BaPdNiAs2 (I-4m2, No. 119), -0.5% equibiaxial strain in (110) | vdW-DF | volume per atom 23 Å^3/atom
LiAuSb (P4/nmm, No. 129), -3% equibiaxial strain in (100) | r²SCAN | average DOS within approximately ±0.2 eV of the Fermi level 0.460 states/eV per atom | mean in-plane stress (negative in compression) -2.642 GPa
wurtzite AlAs (P63mc), +1.5% uniaxial strain along [1-100] | r²SCAN+rVV10 | strain energy per atom 1.850 meV per atom | uniaxial stress (tension positive) 1.775 GPa
HfPtS2Se2 (Pm, No. 6) | LDA | volume per atom 20 Å^3/atom
ScHf5 (P-62m, No. 189) | PBE | cell parameter a 5.567 Å | lattice constant c 5.048 Å | mass density 11.49 g/cm3 | average nearest-neighbor distance ⟨dNN⟩ 3.128 Å | minimum distance from Hf to its nearest neighbors 3.123 Å | longest Hf bond length in the first coordination shell 3.272 Å
In2GaAlS6 (P-6m2, No. 187) | PET-OMat-S+D3(BJ) (machine-learned potential) | volume per atom 21 Å^3/atom
CdZn4S5 (I-4m2, No. 119) | Stillinger-Weber (force field) | elastic tensor component C44 25.27 GPa | Poisson's ratio (Hill) 0.344 | polycrystalline longitudinal sound velocity 5.067 km/s | transverse wave speed cT in a polycrystalline solid 2.472 km/s | Debye temperature derived from elastic moduli 301.0 K
Y2F3Cl3 (P-6m2, No. 187) | PBEsol (remark: doubtful) | enthalpy of formation -2.8 eV atom⁻¹
KBiO2 (R-3m, No. 166), pressure: 2.5 GPa | r²SCAN+D3(BJ) | volume per atom 17 Å^3/atom [observed: KBiO2 (C2/c) at ambient pressure: volume 18.92 Å³/atom (diffraction)]
TiSiO4 (P2, No. 3) | PBEsol | volume per atom 16 Å^3/atom
Ge8SSe4Te3 (Pm, No. 6) | LDA | hole eff. mass (directional harmonic avg.) 0.337 m₀
Cd4Pb2S3Se3 (P3m1, No. 156) | LDA | enthalpy of formation -0.5 eV atom⁻¹